Computed values

## TlAl2TeBr5 [P-1]
DD-r2SCANH with spin-orbit coupling results
calculated band gap: 5.65 eV

## RaBa2Sb2 [P-3m1]
r2SCAN+rVV10 results
magnetic moment per atom: 0.00 Bohr magnetons per atom

## BeMnAlO4 [P2_12_12_1]
r2SCAN+U results
largest local moment: 3.31 μ_B
volume magnetization μ0M: 0.00 T
E(lowest non-FM order) − E(FM): -2 meV per magnetic atom

## Ta3SI7 [P3m1]
DFT-r2SCAN results
high-frequency dielectric constant ε∞ (r2SCAN): 7.69

## Cs2PbSnBi2 [P3m1]
DFT-HSE06 results
calculated band gap: 0.37 eV

## Cr2CoH5 [I4mm]
DFT-r2SCAN results
calculated band gap: 0.00 eV

## AlCrO3 [R-3]
r2SCAN+U results
theoretical density: 4.63 g/cm³

## LuNi4BeSb [F-43m]
DFT-r2SCAN results
largest local moment: 0.23 μ_B
volume magnetization μ0M: 0.08 T
unsigned degree of spin polarisation at EF: 76 %
E(lowest non-FM order) − E(FM): 5.9 meV per magnetic atom

## B12O17Cl2 [C2]
r2SCAN+rVV10 results
magnetic moment per atom: 0.00 Bohr magnetons per atom

## YbHfO3 [Pnma]
DFT-r2SCAN results
volume: 12.7 Å^3/atom

## CsBaTe2 [C2/m]
HSEsol results
calculated band gap: 1.67 eV

## Cs3NaPd2H4 [Cmcm]
DFT-HSE06 results
calculated band gap: 1.36 eV

## AuSiAsTe [I212121]
r2SCAN+rVV10 results
G-modulus: 25 GPa
modulus of elasticity: 66.7 GPa

## TlCdO2Cl [P21/m], no spin
rev-vdW-DF2 results
theoretical density: 7.08 g/cm³
DOS(EF): 0.021 per eV per atom

## Na2Ti3Cl8 [R-3m]
r2SCAN+U+rVV10 results
remark: the magnetic order is undecided
magnetic moment per atom: 0.15 Bohr magnetons per atom

## CsSc(SO4)2 [P-3]
an optimally tuned hybrid (PBE-based, with a spin-orbit correction) results
calculated smallest vertical gap minus fundamental gap at the optimally tuned hybrid level: 0.05 eV

## tetragonal LaVO4 [I41/amd]
r2SCAN+U results
E_form: -3.21 eV per atom

## Mg2PdH4 [I-42m]
r2SCANh results
magnetic moment per atom: 0.00 Bohr magnetons per atom

## LiCrAs [P4/nmm]
DFT-PBE results
calculated band gap: 0.00 eV

## KBaNb2O6 [P4/mmm]
DFT-r2SCAN results
theoretical density: 5.73 g/cm³
signed distance to the hull of all other phases (positive above): -3 meV atom⁻¹
cohesive energy Ec: 6.26 eV per atom
DOS(EF): 0.19 per eV per atom

## K2YCuSe3 [P2_1/m]
DFT-HSE06 results
calculated Eg^dir: 0.57 eV
theoretical density: 3.86 g/cm³
signed distance to the hull of all other phases (positive above): 63 meV atom⁻¹

## BiNbO4 [Cmc2_1]
DFT-HSE06 results
calculated band gap: 3.62 eV
observed: BiNbO4 (phase not stated): band gap = 2.6 eV

## CaCoMnO5 [P-1], element: Li
r2SCAN+U results
calculated bandgap of the Li-filled structure: 1.38 eV

## KNaPdTe2 [Pmmn]
DFT-r2SCAN results
E_form: -0.87 eV per atom

## BaZrN2 [R-3m]
r2SCAN+rVV10 results
volume: 15.8 Å^3/atom

## LaSb3F12 [R3m]
DFT-HSE06 results
calculated Eg^dir: 6.55 eV

## KAgF4 [C2/m]
DFT-r2SCAN results
volume: 16.9 Å^3/atom
observed: KAgF4 (I4/mcm): volume = 16.46 Å³/atom (diffraction)

## HfIBr2 [Amm2]
HSEsol results
volume: 36.3 Å^3/atom

## CuAu3S2 [C2/c]
DFT-r2SCAN results
E_form: -0.13 eV per atom

## Zn3FeN3 [Pm]
DFT-r2SCAN results
volume: 11.6 Å^3/atom

## RhPtGa2 [P2_1]
DFT-r2SCAN results
volume: 14.5 Å^3/atom

## Mn2RuPt9 [P-3m1]
DFT-r2SCAN results
E_form: -0.34 eV per atom